DFT results

formula  symmetry  system  theory  remark  result  experiment
TiNbC2  R-3m  +3.6% shear strain between [1-100] and [11-20]  LAK  -  DOS near E_F (about ±0.2 eV) 0.295 states/eV per atom; average Fermi velocity 6.629 10⁵ m/s  -
TiCrTaC  P3̄m1  at 15 GPa  AM05  -  DOS near E_F (about ±0.2 eV) 0.958 states/eV per atom  -
Hf₂CSi  Pmmn  at 6 GPa  DFT (r2SCAN)  -  DOS near E_F (about ±0.2 eV) 0.206 states/eV per atom  -
CaMn₂SbBi  P3m1  uniaxially strained by -0.8% along [112̄0]  DFT (PBEsol)  doubtful  DOS near E_F (about ±0.2 eV) 0.337 states/eV per atom  -
AlB2  P6/mmm  -  AM05  -  DOS near E_F (about ±0.2 eV) 0.125 states/eV per atom  -
Al₂RhCu  P4/mmm  -  DFT (PBEsol)  -  DOS near E_F (about ±0.2 eV) 0.367 states/eV per atom; average Fermi velocity 6.864 10⁵ m/s; isotropically averaged Drude plasma energy 6.472 eV; ω_p (basal plane) 7.015 eV; bare c-axis plasma frequency ω_p,c 5.218 eV; mean ρ_0 × λ over crystal directions 9.379 10⁻¹⁶ Ω m²  -
ordered NiSe₀.₅Te₀.₅  P3̄m1  in the Cr₂SeTe lattice  DFT (PBEsol)  doubtful  DOS near E_F (about ±0.2 eV) 1.055 states/eV per atom  -
ReTiS₃Se  P3m1  at 6 GPa  SCAN  -  DOS near E_F (about ±0.2 eV) 0.690 states/eV per atom  -
PdAuBi8  C222  -3% biaxial strain in the (100) plane  DFT (PBEsol)  -  DOS near E_F (about ±0.2 eV) 0.573 states/eV per atom; E_strained − E_unstrained 13.07 meV atom⁻¹; mean in-plane stress σ_∥ (positive = tensile) -2.598 GPa  -
tetragonal Ni₂BaAs₂  -  uniaxially strained by +2.4% along [110], zero transverse strain  DFT (PBE)  -  DOS near E_F (about ±0.2 eV) 0.739 states/eV per atom  -
Al₄Ba  I4/mmm  (001) plane strained biaxially by +1.5%  DFT (PBEsol)  -  DOS near E_F (about ±0.2 eV) 0.301 states/eV per atom; E_strained − E_unstrained 3.143 meV atom⁻¹; mean in-plane stress σ_∥ (positive = tensile) 1.371 GPa  -
NbHfPb₂O₆  P4/mmm  (001) plane strained biaxially by +1.5%  optB88-vdW  doubtful: the cell isn't fully relaxed  DOS near E_F (about ±0.2 eV) 0.397 states/eV per atom; E_strained − E_unstrained 6.646 meV atom⁻¹; mean in-plane stress σ_∥ (positive = tensile) 4.581 GPa  -
Cu₃Ru  P6̄m2  -  DFT (PBE)  -  DOS near E_F (about ±0.2 eV) 0.771 states/eV per atom; average Fermi velocity 4.461 10⁵ m/s  -
ordered Ta₀.₅Nb₀.₅Mo  P2/m  uniaxially strained by +1.2% along [100]  DFT (PBE)  -  DOS near E_F (about ±0.2 eV) 0.635 states/eV per atom; average Fermi velocity 6.274 10⁵ m/s  -
GeSiBi₂Cl₂  Pmm2  -  PBE+D3(BJ)  doubtful  DOS near E_F (about ±0.2 eV) 0.356 states/eV per atom  -
Ga₃P₂As  P3̄m1  in the In₃P₂As lattice  DFT (r2SCAN)  -  DOS near E_F (about ±0.2 eV) 0.528 states/eV per atom  -
Zr₃CN₂  P3̄m1  -  DFT (PBEsol)  -  DOS near E_F (about ±0.2 eV) 0.309 states/eV per atom  -
VInSrO₄  I4mm  -  DFT (PBEsol)  -  DOS near E_F (about ±0.2 eV) 0.263 states/eV per atom  -
WC-type molybdenum mononitride  -  -  PW91  -  DOS near E_F (about ±0.2 eV) 0.563 states/eV per atom; average Fermi velocity 6.073 10⁵ m/s  -
ZrSi2-type hafnium disilicide  -  -  WC  -  DOS near E_F (about ±0.2 eV) 0.233 states/eV per atom  -
SnLuPBr  R3m  uniaxially strained by +1.5% along [0001], zero transverse strain  DFT (LDA)  -  DOS near E_F (about ±0.2 eV) 0.627 states/eV per atom; average Fermi velocity 2.319 10⁵ m/s  -
NbTaCN  P4/mmm  (100) plane strained biaxially by +1.2%  DFT (r2SCAN)  -  DOS near E_F (about ±0.2 eV) 0.389 states/eV per atom; average Fermi velocity 8.626 10⁵ m/s; E_strained − E_unstrained 5.743 meV atom⁻¹; mean in-plane stress σ_∥ (positive = tensile) 7.157 GPa  -
Ni₆Ge₂P  P6̄2m  (0001) plane strained biaxially by +2%  WC  -  DOS near E_F (about ±0.2 eV) 0.217 states/eV per atom  -
CsCl-type SiCo  Pm-3m  -  DFT (PBEsol)  -  DOS near E_F (about ±0.2 eV) 0.901 states/eV per atom; DOS spin polarization near E_F -54.25 %; highest spin moment of any atom 0.473 μB  -
MoNbN₂  P3̄m1  -  DFT (LDA)  -  DOS near E_F (about ±0.2 eV) 0.385 states/eV per atom  -
Al₂CuAg  P6̄m2  (0001) plane strained biaxially by -0.5%  DFT (r2SCAN)  -  DOS near E_F (about ±0.2 eV) 0.215 states/eV per atom; E_strained − E_unstrained 0.588 meV atom⁻¹; mean in-plane stress σ_∥ (positive = tensile) -1.209 GPa  -
hexagonal close-packed iridium  -  -  DFT (PBEsol)  -  DOS near E_F (about ±0.2 eV) 1.165 states/eV per atom; average Fermi velocity 5.456 10⁵ m/s; shear modulus (VRH average) 161.2 GPa; VRH-averaged elastic modulus E 424.7 GPa; elastic stiffness constant C11 664.7 GPa; elastic stiffness constant C12 230.9 GPa  Ir (Fm-3m): shear modulus 209 GPa (polycrystal, 298 K); Ir (fcc, Fm-3m): Young's modulus 527 GPa (293 K, dynamic)
PtNi  R3̄m  -  DFT (PBE)  -  DOS near E_F (about ±0.2 eV) 1.480 states/eV per atom; average Fermi velocity 3.245 10⁵ m/s; DOS spin polarization near E_F -66.68 %; highest spin moment of any atom 0.794 μB  Ni0.5Pt0.5 (alloy, Fm-3m): ordered moment 0.28 μB (for Ni, magnetic diffuse neutron scattering)
TiHfSiGe  Pm  -  r2SCAN+rVV10  -  DOS near E_F (about ±0.2 eV) 0.224 states/eV per atom  -
Cu₂SrBaO₄  Amm2  uniaxially strained by +1.6% along [100], zero transverse strain  DFT (PBEsol)  -  DOS near E_F (about ±0.2 eV) 0.185 states/eV per atom  -
AlNbTiC  P6̄m2  -  DFT (PBE)  -  DOS near E_F (about ±0.2 eV) 0.342 states/eV per atom  -
AlAuMg  F4̄3m  in the LuAuAl lattice  DFT (r2SCAN)  -  DOS near E_F (about ±0.2 eV) 0.422 states/eV per atom; average Fermi velocity 10.00 10⁵ m/s  -